Within r2SCAN, Cu substituting for Cd (site 3 of 4) in Cd7ZnO8 (P4/mmm) (1 in 14) is found to have an electron spin polarization in an energy window around E_F of -59.37 %.
Within r2SCAN, a (001)-oriented film of Al2 Ge1 Mn1 (~8 Å thick, indexed on the ordered crystal's axes) (remark: doubtful) is found to have an electron spin polarization in an energy window around E_F of 51.33 %.
MnFe4Al3 (P4/mmm) was studied in PBEsol (remark: doubtful), where its electron spin polarization in an energy window around E_F equals -0.58 %.
The (110) surface of tetragonal Ag1 Cu1 Sc4 (P4/mmm) (d_slab = 9.1 Å) was studied in r2SCAN, where its electron spin polarization in an energy window around E_F equals -3.62 %.
Within PBEsol, tetragonal Er1 Ir2 Si2 (I4/mmm) is found to have an electron spin polarization in an energy window around E_F of -74.14 % and a largest local magnetic moment (spin contribution) of 2.552 μB. In experiments on it, the ordered moment is 8.76 μB (for Er, neutron diffraction and Mössbauer study).
A substitutional Mn impurity at the Ru site (Mn_Ru) in cubic Pd7 Ru1 (Fm-3m) (substitution level 1/4) was studied in HISS, where its electron spin polarization in an energy window around E_F equals -72.66 % and its largest local magnetic moment (spin contribution) equals 4.719 μB.
Within HSE06, a substitutional Mn impurity at the Ru site (Mn_Ru) in orthorhombic Cl5 I1 Ru2 (Amm2) (substitution level 1/8) is found to have an electron spin polarization in an energy window around E_F of 38.79 % and a largest local magnetic moment (spin contribution) of 4.352 μB.
Within PBEsol, a (110)-oriented film of Cu1 K2 O2 (~11 Å thick, indexed on the ordered crystal's axes, outermost Cu replaced by Co) is found to have an electron spin polarization in an energy window around E_F of -83.87 % and a largest local magnetic moment (spin contribution) of 2.191 μB.